Calculated properties

With HSE, we obtain for a sheet of SnPtSe4 (C2/m) (2 layers) a theoretical band gap of 1.26 eV.
When Zn (P63/mmc) is measured, the band gap is 0 eV (a metal, no gap). Calculations on hcp Zn (P63/mmc) with GGA-PBEsol yield a theoretical band gap of 0.00 eV.
As measured, bulk Ru (P63/mmc) has a band gap of 0 eV (a metal, no gap). Calculations on a (10-10)-oriented surface of hcp Ru (4.7 Å thick) with GGA-PBE yield a theoretical band gap of 0.00 eV.
Calculations on a (11-20) film of GaAlN2 (about 8 Å thick) with HSE06@PBE yield a theoretical band gap of 3.28 eV.
When bulk As2S3 (monoclinic, P21/c) is measured, the band gap is 2.5 eV. Calculations on a sheet of As2S3 (P21/c) (1 layer) with HSE06@PBE yield a theoretical band gap of 2.88 eV.
When BaO (Fm-3m) is measured, the band gap is 4.0 eV (rocksalt). Calculations on B1 BaO with PBE+D3(BJ) yield a theoretical band gap of 2.03 eV.
Calculations on a (100)-oriented surface of Si3GeSn2 (Imm2, #44) (hydrogen-terminated film, 8.2 Å thick) with GGA-PBE yield a theoretical band gap of 0.91 eV.
With RPBE, we obtain for Re2RuPtSi2 (Pmn21, #31) a theoretical band gap of 0.00 eV.
Calculations on a (11-20)-oriented surface of ordered Mg0.5Zn0.5Te (R3m, #160) (4.4 Å thick) with HSE06@PBE yield a theoretical band gap of 3.41 eV.
With HSE06@PBE, we obtain for Ga2AlPAs2 (Cm, #8) a theoretical band gap of 2.09 eV.
As measured, BaS2 (C2/c) has an optical gap of 2.7 eV (give or take 0.1, taken as an indirect gap, at room temperature, from a Tauc plot of transmittance, on a polycrystalline film). Calculations on a (010)-oriented surface of BaS2 (C2/c, #15) (9.6 Å thick) with HSE06@PBE yield a theoretical band gap of 2.74 eV.
As measured, bulk EuO (fcc, Fm-3m) has an optical gap of 1.12 eV (4f to 5d t2g gap). Calculations on a (110)-oriented surface of EuO (Fm-3m, #225) (3.5 Å thick) with r²SCAN yield a theoretical band gap of 0.00 eV.
Calculations on a (100)-oriented surface of BaZn2Sn2 (P4/nmm, #129) (9.5 Å thick) with GGA-PBEsol yield a theoretical band gap of 0.00 eV.
Experiment gives WSeS (P3m1) an optical gap of 1.9 eV (film, 1 layer, 0 K, photoluminescence). Calculations on WSeS (C2/m, #12) with HSE06@PBE yield a theoretical band gap of 1.44 eV.
In the lab, HfO2 (P21/c) shows a band gap of 5.9 eV. With AM05, we obtain for monoclinic HfO2 a theoretical band gap of 4.05 eV.
When bulk C (phase not stated) is measured, the band gap is 5.5 eV (293 K, insulating carbon). Calculations on a (0001)-oriented surface of 4H-C (hydrogen-terminated film, 12.4 Å thick) with r²SCAN yield a theoretical band gap of 2.97 eV.
With r²SCAN, we obtain for ordered Na0.5Li3.5B2O5 (P1, #1) a theoretical band gap of 5.00 eV.
Calculations on In2GaNAs2 (I-4m2, #119) with revPBE yield a theoretical band gap of 0.00 eV.
With HSE06@PBE, we obtain for InGaAlP3 (P3m1, #156) a theoretical band gap of 1.78 eV.
Calculations on a sheet of In2SeS (P-3m1) (1 layer) with HSE06@PBE yield a theoretical band gap of 2.44 eV.
Experimentally, NaYS2 (R-3m) has a band gap of 4.01 eV (doped, band edge in photoluminescence excitation). With HSE06@PBE, we obtain for a (11-20)-oriented surface of NaYS2 (R-3m, #166) (5.9 Å thick) a theoretical band gap of 2.89 eV.
Calculations on a (11-20)-oriented surface of Cd2ZnTe3 (P3m1, #156) (9.1 Å thick) with HSE06@PBE yield a theoretical band gap of 2.12 eV.
With HSE, we obtain for AlIn5PNAs3Sb (P1) (remark: doubtful: the step to a band edge, which was taken from another method's bands, may not hold here) a theoretical band gap of 0.00 eV.
In experiments on bulk ZnSe0.5Te0.5 (alloy, F-43m), the band gap is 2.3 eV. Calculations on a (11-20)-oriented surface of ordered ZnSe0.5Te0.5 (R3m, #160) (8.4 Å thick) with GGA-PBE yield a theoretical band gap of 1.67 eV.